compound & space group & system & observed & method & remark & top zone-centre optical mode [cm⁻¹] \\
\hline
aluminum nitride (AlN) & - & -1% uniaxial strain along [11-20] & AlN (F-43m): highest zone-centre phonon 646 cm⁻¹ (film, infrared spectroscopic ellipsometry) & MEAM (force field) & without LO-TO splitting & 813 \\
cubic aluminum phosphide & - & +2.4% biaxial strain in the (110) plane, other dimensions held & unstrained AlP (zincblende, F-43m): zone-centre TO phonon 440 cm⁻¹ & SevenNet-l3i5+D3(BJ) (machine-learned potential) & without LO-TO splitting & 386 \\
trigonal CrMoN2 & P3m1 & - & - & PET-OMat-S (machine-learned potential) & without LO-TO splitting & 617 \\
gray antimony (Sb) & - & -1.5% biaxial strain in the (0001) plane, other dimensions held & unstrained Sb (rhombohedral beta-phase (grey arsenic type), R-3m): highest zone-centre phonon 149.2 cm⁻¹ (Raman spectroscopy) & PBE & without LO-TO splitting & 151 \\
trigonal InAl2N3 & P3m1 & +1% uniaxial strain along [11-20] & - & PET-OMat-S (machine-learned potential) & without LO-TO splitting & 764 \\
tetragonal MoWO6 & P4mm & - & - & SevenNet-0 (machine-learned potential) & without LO-TO splitting & 924 \\
antifluorite potassium telluride & - & - & - & PET-MAD-S 1.6+D3(BJ) (machine-learned potential) & without LO-TO splitting & 117 \\
GaAl6P7 & R3m & - & - & MACE-MPA-0 (machine-learned potential) & without LO-TO splitting & 449 \\
trigonal TaNbC & P-3m1 & - & - & PET-OMat-S (machine-learned potential) & without LO-TO splitting & 626 \\
rutile FeF2 & P42/mnm & - & highest zone-centre phonon 494 cm⁻¹ (Raman) & PBE & without LO-TO splitting & 460 \\
trigonal CdZnS2 & P3m1 & - & - & PET-OMat-S (machine-learned potential) & without LO-TO splitting & 309 \\
tetragonal Li3La & P4/mmm & - & - & PET-OMat-S (machine-learned potential) & without LO-TO splitting & 312 \\